With optB88-vdW, we obtain for a two-dimensional structure of Zn2AsBr (R3m, No. 160) (1L nanosheet) (remark: doubtful) an ionization potential (IP) of 4.24 eV.

With r²SCAN, we obtain for the AgTi2 (110) surface (I4/mmm, No. 139) (12.1 Å slab) a WF of 3.83 eV.

Calculations on the Si4C3Ge (010) surface (Cm, No. 8) (8.1 Å slab) with PBE+D3 yield a CBM depth below vacuum of 4.23 eV.

Calculations on a two-dimensional structure of CuLiBr2 (P-4m2, No. 115) (2 monolayers) with PBE+D3(BJ) yield a calculated direct band gap of 2.163 eV.

Calculations on a two-dimensional structure of GeSb2SeTe3 with LDA (remark: doubtful) yield a CBM depth below vacuum of 4.12 eV.

With rev-vdW-DF2, we obtain for the PdSr2O3 (001) surface (Immm, No. 71) (6.4 Å slab) an ionization potential (IP) of 3.14 eV.

With r²SCAN, we obtain for Bi_Pb (next to 6 Mg and 6 Pb) in Pb2Mg (P-6m2, No. 187) (substitution level 1/16) (remark: doubtful) a DOS within ~0.4 eV of E_F of 0.409 states/eV per atom.

With MACE-MPA-0 (machine-learned potential), we obtain for Li4ZrTiSi2O10 (P4mm) a highest phonon frequency at q = 0 for the cell used in the calculation of 931.6 cm-1 and a mixing energy relative to Li2TiSiO5 and Li2ZrSiO5 in the P4/nmm structure of 7.023 meV/atom.

Calculations on Th (Fm-3m) with r²SCAN yield a lattice parameter a of 5.035 Å, a volumetric mass density of 12.07 g cm⁻³, a ⟨d_NN⟩ of 3.561 Å and an average distance d_avg from Th to the 12 nearest atoms of 3.561 Å. Measurements on it find a = 5.08 Å (fcc, 298 K) and a density of 11.5 g/cm³ (fcc).

Calculations on L12 Ni3Mn (Pm-3m, No. 221) with GGA-PBE yield a volume per atom of 11.3 Å³/atom. Experimentally, it has a volume of 11.60 Å³/atom (diffraction).

With PET-OMat-S+D3(BJ) (machine-learned potential), we obtain for the ordered CdSe0.2Te0.8 (11-20) surface (R3m, No. 160) (9.1 Å slab) a surface energy of 0.35 J/m^2.

Calculations on neutral Mg_Zn in ordered Cd0.25Mg0.25Zn0.5Se0.5Te0.5 (Cmm2, No. 35) (periodic cell with 32 atoms) with HSE06@PBE yield a calculated widest DOS gap near the Fermi level E_F of 1.787 eV and a calculated E_LUMO − E_HOMO of 1.787 eV.

Calculations on NbTiZr2HfN5 (Imm2, No. 44) with revTPSS yield a DOS within ~0.4 eV of E_F of 0.385 states/eV per atom.

Calculations on L12 Ni3Pt with SevenNet-l3i5 (machine-learned potential) yield a volume per atom of 12.2 Å³/atom.

With GGA-PBEsol, we obtain for the (101) surface of Bi2O2S (I4/mmm) (10.9 Å film) an ionization potential (IP) of 4.79 eV.

Calculations on a sheet of SnBiSbTe4 (C2/m) (1 layer) with HSE06@PBE yield a calculated direct band gap of 1.014 eV.